Computed values

compound, symmetry, case, observed, method, volume [Å³/atom]
monoclinic ordered Ag2Te0.5Se0.5, P21, -, -, r2SCAN meta-GGA, 22
rhombohedral BiFeO3, -, (10-10) in-plane biaxial strain of -2%, "unstrained BiFeO3 (R3c): volume = 12.36 Å³/atom (296 K, diffraction)", DFT (PBEsol), 12
TiNbCu, P4/nmm, -, -, DFT (PBEsol), 15
tetragonal CaMg2Pt2, I4/mmm, -, -, vdW-DF2, 22
rhombohedral ZnPbO3, R32, -, -, PET-OMAD-S (machine-learned potential), 12
hexagonal MgScRh, P-62m, -, -, r2SCAN meta-GGA, 18
ScAl4N5, I-4m2, -, -, MS-PBEl, 11
trigonal ordered Mg0.375Zn0.625O, P3m1, -, -, rigid-ion Morse (force field), 12